DFT results

formula & space group & case & method & remark & result & experiment \\
\hline
TaAl$_{2}$C$_{2}$ & No. 71 & P = 3 GPa & PBEsol & - & V/N 11.6 Å3/atom & - \\
Mg2Hf7O16 & R-3 & - & HSE06 & - & calculated E$_{g}$^dir 5.237 eV & - \\
C4H6O2 & P21/c & at 3 GPa & r2SCAN+D4 & - & V/N 7.3 Å3/atom & C4H6O2 (P21/c) at ambient pressure: volume 8.96 Å³/atom (180 K, diffraction) \\
Ca$_{2}$SnO$_{4}$ (calcium orthostannate) & No. 70 & - & r2SCAN & - & mass density 4.048 g/cm^3; mean nearest-neighbor separation 2.061 Å; length of lattice vector a 6.549 Å; b 10.70 Å; unit-cell edge length c 12.31 Å; ⟨d$_{NN}$⟩ (Ca site, 6-fold coordination) 2.416 Å & - \\
AgPd$_{2}$Ca$_{2}$ & No. 15 & - & HSE06 & - & calculated electronic band gap 0.00 eV & - \\
CdNi$_{6}$Ta & No. 123 & - & PBEsol & - & ΔH$_{f}$ -0.19 eV atom⁻¹ & - \\
AuAsS & No. 29 & (001) biaxial strain, ε = +1.5% & r2SCAN+D3(BJ) & - & strain energy 3.363 meV atom⁻¹; half-trace of the in-plane stress tensor (compression negative) 1.655 GPa & - \\
Sn$_{2}$CdMgPb$_{2}$Se$_{6}$ & No. 5 & (010) biaxial strain, ε = -1.5% & HSE06 & - & calculated electronic band gap 0.48 eV & - \\
C$_{14}$H$_{4}$Se$_{12}$ & No. 2 & - & r2SCAN+D3(BJ)-ATM & - & directionally averaged hole effective mass (harmonic mean) 1.340 m_e & - \\
FeCaSrRaSe$_{6}$ & No. 216 & - & PBEsol+U & - & total magnetic moment per atom 0.37 μB per atom & - \\
SiC$_{2}$N$_{4}$ & No. 224 & - & G0W0+BSE & - & electron–hole binding energy of the lowest direct excitonic state 2.061 eV & - \\
InRuNbSc & No. 99 & uniaxial [100] strain of +1.6% & LDA (VWN) & - & calculated electronic band gap 0.00 eV & - \\
Ru5Rh & C2/m & -1.2% biaxial strain in the (001) plane & r2SCAN+rVV10 & - & electronic density of states near the Fermi level (within about 0.4 eV) 0.832 states/eV per atom & - \\
Be3Cd3SeTe5 & P3m1 & - & PBEsol & - & calculated electronic band gap 0.69 eV & - \\
C$_{4}$N$_{5}$S$_{3}$ & No. 2 & uniaxial [010] strain of +2% & r2SCAN+D3(BJ) & - & V/N 13.7 Å3/atom & unstrained C4N5S3 (P-1): volume 13.91 Å³/atom (293 K, diffraction) \\
Cr$_{3}$MoNbC$_{2}$ & No. 8 & +2% [001] uniaxial strain, lateral dimensions fixed & HSE06 & doubtful: the average over energy may be far from the value at the Fermi level itself, and can even change the other way & electronic density of states near the Fermi level (within about 0.2 eV) 0.416 states/eV per atom & - \\